| compound | space group | case | expt. | method | remark | net magnetic moment μ [μB/atom] |
|---|---|---|---|---|---|---|
| cubic Nb<sub>4</sub>V<sub>4</sub>Ru<sub>4</sub>Al<sub>3</sub>Ga | P-43m | in the Nb<sub>4</sub>Mn<sub>4</sub>Ru<sub>4</sub>Al<sub>3</sub>Ga lattice | - | GGA-PBEsol | - | 0.67 |
| trirutile Ta<sub>2</sub>VO<sub>6</sub> | - | (001)-plane biaxial strain: +1% | - | LDA | not the ground state | 0.33 |
| hexagonal MnNiSi | P6<sub>3</sub>/mmc | under 6 GPa pressure | MnNiSi (Pnma) at ambient pressure: net moment 0.873 μB/atom | HSE06 | - | 1.32 |
| tetragonal BaFeO<sub>2</sub>H | P4/mmm | parallel spin configuration | - | r²SCAN | - | 0.82 |
| orthorhombic Rb<sub>2</sub>CuBrCl<sub>2</sub>I | Amm2 | - | - | M08-SO | not the ground state | 0.14 |
| trigonal RbFeGaF<sub>6</sub> | P312 | - | - | LDA+U | - | 0.44 |
| orthorhombic SRO | Imma | - | SrRuO3 (orthorhombic perovskite, Pnma): saturation moment per atom 0.28 μB | vdW-DF-C09 | - | 0.35 |
| tetragonal CdCoSe<sub>2</sub> | P-4m2 | - | - | r²SCAN-L | not the ground state | 0.75 |
| NdNi₄Si | Cmmm | - | - | r²SCAN | - | 0.52 |
| orthorhombic PtAu<sub>2</sub>Fe<sub>4</sub> | Cmmm | - | - | MS-B86bl | - | 1.68 |
| monoclinic Fe<sub>2</sub>Co<sub>7</sub>Pt<sub>3</sub> | Cm | (001)-plane biaxial strain: -3% | - | mBEEF | - | 1.62 |
| tetragonal Co<sub>8</sub>Al | I4/mmm | - | - | GGA-PBEsol | - | 1.26 |
| tetragonal WCo<sub>4</sub>Al<sub>5</sub> | P4/mmm | - | - | LDA | - | 0.00 |
| cubic Sr<sub>2</sub>RuAlO<sub>6</sub> | Fm-3m | (001)-plane biaxial strain: -1% | - | HSE06 | not the ground state | 0.30 |
| hexagonal IrNi<sub>5</sub> | P-62m | - | - | AM05+SOC | - | 0.59 |
| tetragonal CrPt<sub>5</sub> | P4/mmm | (001) in-plane biaxial strain of +1%, no out-of-plane cell relaxation | - | WC | doubtful | 0.10 |
| rhombohedral Ta<sub>3</sub>Fe<sub>5</sub> | R32 | - | - | GGA-PBEsol | - | 0.72 |
| orthorhombic Co<sub>2</sub>PtCu<sub>4</sub> | Imm2 | - | - | GGA-PBEsol | - | 0.51 |
| HfFeNi6 | P4/mmm | - | - | AM05 | - | 0.57 |
| KCoAu3C6N6 | P312 | - | - | r²SCAN | doubtful: the run may have ended in a false, metastable or unconverged electronic or spin state | 0.06 |
| tetragonal NiZn<sub>3</sub> | I4/mmm | in the NiAu<sub>3</sub> lattice | - | revTPSS | - | 0.00 |
| CsCl-type cobalt monosilicide | Pm-3m | (001) in-plane biaxial strain of -4.5%, no out-of-plane cell relaxation | - | WC | - | 0.20 |
| CuGa4MnSe8 | R3m | +4.5% biaxial strain in the (0001) plane | - | mBEEF | - | 0.28 |
| orthorhombic SnCu<sub>3</sub>O<sub>4</sub> | Pmm2 | - | - | BEEF-vdW | - | 0.05 |